Simulation summary

crystal, symmetry, case, functional, remark, refractive index (RI), double refraction, experiment
Cr2O3, R-3c, on the r2SCAN+U structure, "r2SCAN+U with independent particles and r2SCAN+U's gap, at 589 nm", -, 2.61, 0.0628, "refractive index 2.5 (at 589.3 nm, 293 K)"
Fe1 O3 Tb1, Pnma, cell and ions relaxed in r2SCAN+U, HSE06, "on the structure from r²SCAN+U, of the electrons alone, at long wavelengths", 2.24, 0.0489, -
CdCl2-type NiI2, -, -, PBE0, "of the electrons alone, at long wavelengths", 2.15, 0.498, -
(NH4)6Sb4(SO4)3F12, P3, -, LDA, "of the electrons alone, at long wavelengths", 1.67, 0.0217, -
scheelite-type NaIO4, I41/a, -, PBE+D3, "of the electrons alone, at long wavelengths", 1.80, 0.0600, "refractive index 1.743 (H0_4, tetragonal, at 589 nm, along c)"
Bi2 O2 Se1, I4/mmm, -, revPBE+D3, "of the electrons alone, at long wavelengths", 3.53, 0.498, -
scheelite-type BaWO4, I41/a, -, PBEsol, "of the electrons alone, at long wavelengths", 1.88, 0.00252, "refractive index 1.84 (tetragonal, at 1064 nm)"
ferroelectric LiNbO3, R3c, -, RPBE, "of the electrons alone, at long wavelengths", 2.24, 0.0949, "refractive index 2.2 (at 1550 nm), size of the birefringence 0.09 (single crystal, at 589 nm)"
Ba3 O13 V4, C2/c, structure from r2SCAN with the rVV10 vdW correction, r2SCAN, "of the electrons alone, at long wavelengths", 1.84, 0.0571, -
fersmite (CaNb2O6), -, structure from r2SCAN relaxation, HSE06, "on the structure from r²SCAN, of the electrons alone, at long wavelengths", 2.03, 0.102, "refractive index 2.19 (fersmite, at 589 nm, greatest principal value, natural mineral, about 6 wt% rare-earth oxides and 2 wt% TiO2)"
niningerite (MgS), -, -, HSEsol, "of the electrons alone, at long wavelengths", 2.24, 0.000, "refractive index 2.271 (B1, at 589 nm)"
celestine (SrSO4), Pnma, -, LDA, "of the electrons alone, at long wavelengths", 1.71, 0.0146, "refractive index 1.622 (celestine), size of the birefringence 0.009 (celestine, at 589 nm, gamma minus alpha)"
double perovskite Ca2InNbO6, -, -, RPBE, "of the electrons alone, at long wavelengths", 2.19, 0.0292, -
NaCl-type RbI, -, -, r2SCAN0, "of the electrons alone, at long wavelengths", 1.60, 0.000, "refractive index 1.6474 (cubic, at 589 nm, 298 K)"
LiIO3, P63, -, BLYP, "of the electrons alone, at long wavelengths", 1.84, 0.151, "refractive index 1.883 (hexagonal, at 633 nm), size of the birefringence 0.15 (α, single crystal, approximate, no - ne)"
La2 O7 Ti2, P21, geometry optimized at the r²SCAN-D4 level, r2SCAN, "of the electrons alone, at long wavelengths", 2.28, 0.109, -
paraelectric SbSI, -, structure from r2SCAN with the rVV10 vdW correction, "r2SCAN with spin-orbit coupling, by independent particles and with the shift to HSE06's gap, at long wavelengths", -, 3.11, 0.670, SbSI (phase not stated): refractive index 2.7 (least principal value)
rock-salt BaSe, Fm-3m, on the r2SCAN+rVV10 structure, HSE06, "on the structure from r²SCAN+rVV10, of the electrons alone, at long wavelengths", 2.17, 0.000, "refractive index 2.268 (B1, at 589 nm)"
ceria (CeO2), Fm-3m, -, PBE, "of the electrons alone, at long wavelengths", 2.80, 0.000, "refractive index 2.2 (cubic, at 5000 nm)"
B3 Ca4 O10 Pr1, Cm, -, PBE, "of the electrons alone, at long wavelengths", 1.79, 0.0393, -
orthorhombic CuGeO3, -, lattice parameters and atomic positions from r2SCAN+D3, HSE06, "on the structure from r²SCAN+D3, of the electrons alone, at long wavelengths", 1.86, 0.151, -
Ga2 O4 Sr1, P21/c, -, LDA, "of the electrons alone, at long wavelengths", 1.86, 0.0430, -
Ca1 Cu1 O7 P2, P21/c, -, revPBE+D3, "of the electrons alone, at long wavelengths", 1.89, 0.202, -
KNO3 phase II, -, -, B3LYP, "of the electrons alone, at long wavelengths", 1.41, 0.151, "refractive index 1.335 (at 589 nm, lower of two listed indices), size of the birefringence 0.172 (niter, single crystal, at 589 nm)"
TbPO4, I41/amd, -, revPBE+D3, "of the electrons alone, at long wavelengths", 1.82, 0.110, "refractive index 1.677 (at 589 nm, in the basal plane)"
ZnTe, F-43m, -, r2SCAN+D3, "of the electrons alone, at long wavelengths", 2.80, 0.000, "refractive index 2.99 (cubic, at 633 nm)"
double perovskite Ca2AlNbO6, -, structure from r2SCAN with the rVV10 vdW correction, r2SCAN, "of the electrons alone, at long wavelengths", 2.06, 0.0163, -
Ba1 O5 Tm2 Zn1, Pnma, -, PBE+D3, "of the electrons alone, at long wavelengths", 2.12, 0.0214, -
rock-salt NaCl, -, -, revPBE+D3, "of the electrons alone, at long wavelengths", 1.58, 0.000, refractive index 1.5 (visible)
rock-salt CoO, Fm-3m, cell and ions relaxed in r2SCAN+U, "r2SCAN+U with independent particles and r2SCAN+U's gap, at long wavelengths", -, 2.27, 0.0253, refractive index 2.3 (at 589 nm)
monoclinic Nd2Ti2O7, P21, -, r2SCANh, "of the electrons alone, at long wavelengths", 2.19, 0.0916, -
Ag1 Ga1 Te2, I-42d, structure from r2SCAN with the rVV10 vdW correction, r2SCAN+rVV10 with independent particles and r2SCAN+rVV10's gap, at long wavelengths, 3.22, 0.00562, "refractive index 3 (infrared refractive index), size of the birefringence 0.038 (at 1300 nm)"